| compound | space group | system | method | remark | result | experiment |
|---|---|---|---|---|---|---|
| hexagonal LiO | P63/mmc | - | CAM-B3LYP | - | cell volume per atom 7.9 Å³ per atom | volume 8.47 Å³/atom (diffraction) |
| Ag1 Co1 In1 Sb1 | Pmn2_1 | - | TM | - | average DOS within approximately ±0.2 eV of the Fermi level 0.449 states/eV per atom | - |
| As1 H1 Rb2 Sn1 | P2_1/m | - | PBEsol | - | K0 19 GPa | - |
| As1 B1 Mn1 O1 | Pmc2_1 | - | HSE06 | - | calculated band gap Eg 0.00 eV | - |
| Ag1 Ba1 Hf1 Na1 S4 | I-4 | - | SCAN+rVV10 | - | cell volume per atom 25.2 Å³ per atom | - |
| mu-Nb6Fe7 | R-3m | - | PBEsol | - | magnetic moment per atom 0.56 μB per atom | - |
| Hf1 Ni3 Si4 | Pm | -1.5% biaxial strain in the (010) plane | r²SCAN | - | longest Ni–X distance (X = first-shell neighbor) 2.501 Å; relative change in the (010) interplanar spacing 1.607 % | - |
| Zn6STe5 | P3m1 | +3% biaxial strain in the (10-10) plane | PBEsol | - | cell volume per atom 27.5 Å³ per atom | - |
| CoTa | Pm-3m | - | r²SCAN+SOC | not the ground state | average DOS within approximately ±0.2 eV of the Fermi level 0.301 states/eV per atom; highest spin magnetic moment among all atomic sites 1.670 Bohr magnetons; magnitude of the largest atomic orbital magnetic moment 0.096 Bohr magnetons | - |
| Hg1 Rb2 Se4 Sn1 | I-42m | - | LDA | - | K0 27 GPa | - |
| Ag2 As2 Cs3 K1 | Pm | on the lattice of Cs3KAg2P2 | PET-MAD-S 1.6+D3(BJ) (machine-learned potential) | - | K0 27 GPa | - |
| Ga1 In1 Mg1 O4 | R3m | - | HSE06 | - | calculated band gap Eg 3.76 eV | - |
| Se1 Te7 Zn8 | Pmm2 | - | PBEsol | doubtful | static k value 11.5 | - |
| Cl6 Cu1 In1 Ti1 | P312 | +1.5% biaxial strain in the (0001) plane | r²SCAN0 | - | calculated band gap Eg 2.30 eV | - |
| B2 Ga1 In1 N4 | I-42m | - | MACE-MPA-0 (machine-learned potential) | - | ΔEf -0.23 eV/atom | - |
| scheelite LuNbO4 | I41/a | - | PBEsol | - | direction-averaged hole mass mh (harmonic mean) 1.920 m0 | - |
| Mo2 N5 W3 | Cm | +0.5% biaxial strain in the (001) plane | PBEsol | - | cell volume per atom 10.1 Å³ per atom | - |
| CaSiH6 | R-3 | - | HSE06 | - | calculated band gap Eg 2.96 eV | - |
| C4 Ca3 Mg1 N8 | R-3m | - | r²SCAN | - | direction-averaged hole mass mh (harmonic mean) 0.921 m0; GH 21.89 GPa; E_VRH 60.23 GPa; c11 114.6 GPa; c12 39.67 GPa | - |
| Cu2InBO4 | I-4 | - | r²SCAN | - | calculated band gap Eg 0.00 eV | - |
| Ag1 Pd3 Sc2 | P4mm | +2% biaxial strain in the (001) plane, other dimensions held | MACE-MPA-0 (machine-learned potential) | - | strain-induced change in total energy 8.703 meV atom⁻¹; direction-averaged in-plane stress σip (positive for tension) 3.788 GPa | - |
| Al3 Rh2 W1 | P4/mmm | - | r²SCAN | - | cell volume per atom 13.9 Å³ per atom | - |
| Cu1 Mn1 O2 | P-1 | - | HSEsol | - | magnetic moment per atom 0.00 μB per atom | - |
| NaGaSbH | P63mc | - | SevenNet-l3i5 (machine-learned potential) | - | ΔEf -0.23 eV/atom | - |